DFT results

Task: estimate the GW (G0W0@r2SCAN) result for a palladium atom occupying a cobalt lattice site (Pd(Co)) in Rb2RhCo2S4 (Fmmm, orthorhombic) (1 in 8).
Answer: theoretical largest Eg near the Fermi energy 0.628 eV and theoretical ε(lowest unoccupied) − ε(highest occupied) 0.628 eV

Q: What does DSH give for Ge substituting for C in monoclinic BaCO3 (P21/m) (1 in 8)?
A: The theoretical largest Eg near the Fermi energy is 7.374 eV and the theoretical ε(lowest unoccupied) − ε(highest occupied) is 7.374 eV.

Task: estimate the DFT-LDA result for an antimony atom occupying an aluminum lattice site (Sb(Al)) in rhombohedral BiAlO3 (R3c, rhombohedral) (1 in 8) (remark: doubtful).
Answer: theoretical largest Eg near the Fermi energy 1.396 eV

Task: estimate the DFT-LDA result for As substituting for Sb (site 4 of 6) in In2GaAl3Sb6 (Pm) (1 in 24).
Answer: theoretical largest Eg near the Fermi energy 0.284 eV and theoretical ε(lowest unoccupied) − ε(highest occupied) 0.284 eV

Q: What does rVV10 give for a neutral iodine monovacancy (V(I)) (site 3 of 4) in tellurium tetraiodide (TeI4) (P-1, triclinic) (30-atom cell)?
A: The theoretical largest Eg near the Fermi energy is 0.316 eV and the theoretical ε(lowest unoccupied) − ε(highest occupied) is 0.136 eV.

Task: estimate the HISS result for a phosphorus atom occupying a carbon lattice site (P(C)) in beta-cadmium oxalate (1 in 8) (remark: doubtful).
Answer: theoretical largest Eg near the Fermi energy 2.910 eV

Experiment gives ZnAl2Se4 (I-4) a band gap of 3.52 eV (at 13 K, by optical spectroscopy, on a single crystal).
Q: What does SG4 give for a neutral Se interstitial in ZnAl2Se4 (P-42m) (56-atom cell)?
A: The theoretical largest Eg near the Fermi energy is 1.495 eV and the theoretical ε(lowest unoccupied) − ε(highest occupied) is 1.495 eV.

When BaTiO3 (P4mm) is measured, the band gap is 3.3 eV (n-type).
Q: What does HISS give for orthorhombic perovskite barium titanium oxide?
A: The theoretical largest Eg near the Fermi energy is 4.295 eV and the theoretical ε(lowest unoccupied) − ε(highest occupied) is 4.295 eV.

Q: What does r2SCAN+D4 give for a neutral bromine monovacancy (V(Br)) in HgC4N2H4Br2 (C2/m, monoclinic) (26-atom cell)?
A: The theoretical largest Eg near the Fermi energy is 1.112 eV and the theoretical ε(lowest unoccupied) − ε(highest occupied) is 0.445 eV.

Task: estimate the HSE06+D3(BJ) result for AgBiSBr2 (Cmcm, orthorhombic).
Answer: theoretical largest Eg near the Fermi energy 1.340 eV and theoretical ε(lowest unoccupied) − ε(highest occupied) 1.340 eV

Task: estimate the r2SCAN+rVV10 result for La3NiInS7 (P63, hexagonal) (remark: not the ground state).
Answer: theoretical largest Eg near the Fermi energy 1.393 eV and theoretical ε(lowest unoccupied) − ε(highest occupied) 1.393 eV

Q: What does r2SCAN+rVV10 give for a rubidium substitutional on potassium in orthorhombic HgKC2N2I (#63) (1 in 6)?
A: The theoretical largest Eg near the Fermi energy is 2.951 eV and the theoretical ε(lowest unoccupied) − ε(highest occupied) is 2.951 eV.

Q: What does HSE give for a sulfur atom occupying a selenium lattice site (S(Se)) (site 1 of 2) in Cd3ZnSe2Te2 (R3m, rhombohedral) (1 in 8)?
A: The theoretical largest Eg near the Fermi energy is 1.068 eV and the theoretical ε(lowest unoccupied) − ε(highest occupied) is 1.068 eV.

Q: What does RS-DDH give for a neutral potassium monovacancy (V(K)) (site 1 of 2) in K2NaSbCl6 (R3, rhombohedral) (30-atom cell)?
A: The theoretical largest Eg near the Fermi energy is 2.845 eV, the theoretical ε(lowest unoccupied) − ε(highest occupied) is 2.132 eV, the net μ_spin per cell is 1 μB and the highest spin moment of any atom is 0.216 μB.

Q: What does r2SCAN+D3(BJ)-ATM give for AgCuHgSiSe4 (I-4, tetragonal)?
A: The theoretical largest Eg near the Fermi energy is 0.201 eV and the theoretical ε(lowest unoccupied) − ε(highest occupied) is 0.201 eV.

Task: estimate the HSE result for ReSTe (F-43m).
Answer: theoretical largest Eg near the Fermi energy 0.573 eV and theoretical ε(lowest unoccupied) − ε(highest occupied) 0.573 eV